Simulation summary

PET-OMAD-S (machine-learned potential) run on ZnGeN2 [R-3m, rhombohedral] finished: average volume per atom = 9.5 Å³/atom; vs lab value: ZnGeN2 (Pna21): volume = 11.40 Å³/atom (diffraction)
PW91 run on fluorite-type LaH2 [Fm-3m, cubic], fluorite (C1) input geometry finished: electronic density of states near the Fermi level (within about 0.2 eV) = 0.328 states/eV per atom, average band velocity magnitude at EF = 4.950 10⁵ m/s
DFT (PBEsol) run on As2GaN3 [Pm, monoclinic] finished: electronic density of states near the Fermi level (within about 0.4 eV) = 0.126 states/eV per atom
DFT (PBE) run on Ni2InSb [Pmn21], -1.5% uniaxial strain along [010] finished: a = 3.794 Å, b-axis lattice constant = 6.060 Å, lattice parameter c = 5.965 Å, density ρ = 8.572 g/cm^3, mean nearest-neighbor separation = 2.566 Å, shortest Ni–neighbor distance in the first coordination shell = 2.497 Å
DFT (LDA) run on CdMg3SSe3 [R3m] finished: lowest zone-center optical phonon frequency (negative if imaginary) = 59.38 cm^-1, relative permittivity εr (electronic contribution, averaged over directions) = 5.172, directionally averaged long-wavelength refractive index = 2.274, optical birefringence (extraordinary minus ordinary) = -0.018
DFT (PBE) run on CoCu2 [I4/mmm] finished: magnetic moment per atom = 0.53 μB/atom
revPBE run on Li2CdPb [Fm-3m] finished: electronic density of states near the Fermi level (within about 0.2 eV) = 0.354 states/eV per atom, average band velocity magnitude at EF = 10.24 10⁵ m/s
GLLB-SC run on In4TeSeS2, ultrathin sheet finished: calculated lowest direct band-gap energy E_dir = 2.392 eV
PET-OMat-S (machine-learned potential) run on ordered Zr0.5Ti0.5O2 [Cmmm, orthorhombic], uniaxial strain ε = +2% along [100] finished: average volume per atom = 12.0 Å³/atom
GLLB-SC run on ordered Ge0.25Si0.75O2 [P2/m, monoclinic], biaxial ε∥ = -1%, (001) plane finished: calculated Eg = 6.18 eV
DFT (r2SCAN) run on ordered Zr0.5Hf0.5O2 [P2/c, monoclinic] (remark: without LO-TO splitting) finished: highest phonon wavenumber at q = 0 (without LO–TO splitting) = 798 cm^-1
DFT (PBE) run on HgMg2O3 [Cm, monoclinic] finished: density ρ = 5.909 g/cm^3, mean nearest-neighbor separation = 2.020 Å, a = 12.13 Å, b-axis lattice constant = 3.398 Å, lattice parameter c = 8.350 Å, angle between the a and c axes of the conventional cell = 104.0 degrees
rev-vdW-DF2 run on 1T-PtSe2, strained +2.25% in shear between [1-100] and [0001] (remark: without LO-TO splitting) finished: highest phonon wavenumber at q = 0 (without LO–TO splitting) = 220 cm^-1
DFT (LDA) run on MgSn2Cd2S5 [Imm2, orthorhombic], biaxial ε∥ = -0.8%, (010) plane finished: electronic density of states near the Fermi level (within about 0.2 eV) = 0.135 states/eV per atom, E(ε) − E(0) = 1.479 meV per atom, half-trace of the in-plane stress tensor (compression negative) = -1.441 GPa
SevenNet-l3i5 (machine-learned potential) run on ZrSi2CGe2 [Imm2, orthorhombic] finished: B0 = 75 GPa
DFT (LDA) run on Hf2WMoO8 [Cmmm, orthorhombic] finished: density ρ = 9.079 g/cm^3, mean nearest-neighbor separation = 1.994 Å, a = 6.706 Å, b-axis lattice constant = 6.824 Å, lattice parameter c = 6.113 Å, avg. NN distance at the Mo site (6 neighbors) = 2.070 Å
DFT (PBEsol) run on SrBaTi2O6 [Pmm2, orthorhombic] finished: average volume per atom = 12.3 Å³/atom
DFT (PBE) run on ordered Hf0.5Zr0.5N [P-6m2, hexagonal], uniaxial strain ε = +0.5% along [1-100] finished: average volume per atom = 12.0 Å³/atom
DFT (LDA) run on W2Mo2Se7Te [Pm, monoclinic], biaxial ε∥ = +0.75%, (100) plane finished: calculated Eg = 0.82 eV
RPBE run on IrO2 [P42/mnm] finished: lowest zone-center optical phonon frequency (negative if imaginary) = 169.6 cm^-1
PBE+U run on Gd2AuSi3 [Fmmm, orthorhombic] finished: formation energy from the elements = -0.76 eV atom⁻¹
revPBE run on ordered Ta0.5Nb0.5N [P-6m2, hexagonal] finished: D(EF) = 0.184 states/eV per atom, average band velocity magnitude at EF = 4.620 10⁵ m/s
hybrid DFT (HSE06) run on Li2ZrTeO6 [R3] finished: calculated lowest direct band-gap energy E_dir = 4.758 eV
GW (G₀W₀@PBE) run on ScGaAl2N4 [P-42m, tetragonal], under 5 GPa finished: calculated lowest direct band-gap energy E_dir = 4.752 eV
PBE+D3(BJ) run on Li2PbPAs [P4mm, tetragonal] finished: calculated Eg = 0.00 eV
DFT (LDA) run on Cu2PbSnSe5 [P3m1, trigonal] finished: electronic density of states near the Fermi level (within about 0.2 eV) = 0.587 states/eV per atom
SevenNet-l3i5 (machine-learned potential) run on alpha-NiS [P63/mmc, hexagonal], uniaxial strain ε = -1% along [1-100] finished: average volume per atom = 13.3 Å³/atom; vs lab value: unstrained NiS (P63/mmc): volume = 13.71 Å³/atom (300 K, diffraction)
DFT (PBE) run on LiBiTe2 [R3m], on the lattice of LiInTe2 finished: D(EF) = 0.102 states/eV per atom
DFT (r2SCAN) run on VSe2, ultrathin sheet (remark: doubtful) finished: magnetic moment per atom = 0.37 μB/atom
rigid-ion Morse (force field) run on Ba4CaZr5O15 [Cmmm], +2% uniaxial strain along [001] finished: E(ε) − E(0) = 5.956 meV per atom, applied uniaxial stress (σ > 0 for tension) = 6.307 GPa
DFT (LDA) run on SrTiO3 [P63/mmc, hexagonal], biaxial ε∥ = +3.6%, (0001) plane finished: calculated Eg = 1.52 eV; vs lab value: unstrained SrTiO3 (perovskite): band gap = 3.2 eV (indirect, approximate)
PBE+D3(BJ) run on ZrSeTe [R3m, rhombohedral] finished: average volume per atom = 26.8 Å³/atom